Simulation summary

| formula | space group | system | functional | WF [eV] | measured |
|---|---|---|---|---|---|
| LaMgIn | P63/mmc | (11-20) surface | r²SCAN | 3.6 | - |
| (110) cubic ScPd2Sb surface | Fm-3m | - | r2SCAN+rVV10 | 4.2 | - |
| (111) B2 PdAl surface | Pm-3m | - | r²SCAN | 4.5 | - |
| (112) tetragonal yttrium platinum borocarbide surface | I4/mmm | - | r²SCAN | 4.3 | - |
| (10-10) hexagonal rhenium diboride surface | P63/mmc | - | GGA-PBE | 4.8 | - |
| HfIrPd2 | P4/mmm | (111) surface | r²SCAN | 4.8 | - |
| (201) orthorhombic LaMgAl surface | Pnma | - | r²SCAN | 3.2 | - |
| Nb | Im-3m | (110) surface | r²SCAN | 4.6 | work function 4.63 eV ((110) face) |
| URu3B2 | P6/mmm | (11-20) surface | r²SCAN | 4.0 | - |
| (110) cubic Sc2NiRh surface | Fm-3m | nonmagnetic calculation | r²SCAN | 3.9 | - |
| (112) tetragonal YIr2B2C surface | I4/mmm | - | r²SCAN | 4.5 | - |
| (111) tetragonal NbRhIr2 surface | P4/mmm | - | r²SCAN | 5.2 | - |
| LaNi | Cmcm | (010) surface, no spin | r²SCAN | 2.3 | - |
| (103) tetragonal LaZn2Al2 surface | I4/mmm | - | r²SCAN | 4.0 | - |
| (110) cubic Y2RhPd surface | Fm-3m | - | r²SCAN | 3.3 | - |
| (110) cubic W3Tc surface | Pm-3n | - | r²SCAN | 4.2 | - |
| (100) B1 tantalum(IV) carbide surface | - | - | r²SCAN | 3.6 | TaC (Fm-3m): work function 3.8 eV |
| (010) orthorhombic WMoB surface | Cmcm | - | r²SCAN | 4.6 | - |
| (110) CsCl-type YIr surface | - | - | r²SCAN | 3.7 | - |
| (10-10) hexagonal ScReSi surface | P-62m | - | r²SCAN | 3.7 | - |
| Ti2ReNi | Fm-3m | (111) surface | r²SCAN | 3.8 | - |
| (211) CsCl-type titanium nickelide surface | - | nonmagnetic calculation | r²SCAN | 3.8 | - |
| β-MoB | Cmcm | (010) surface | r²SCAN | 4.6 | - |
| (11-20) delta-Ni2Al3 surface | P-3m1 | nonmagnetic calculation | r²SCAN | 4.8 | - |
| (10-10) hcp elemental ruthenium surface | P63/mmc | - | r²SCAN | 4.8 | work function 4.6 eV (single crystal, (10-10) face, recommended from several methods) |
| (110) tetragonal cerium dicarbide surface | - | - | GGA-PBE | 2.6 | CeC2 (I4/mmm): work function 2.49 eV |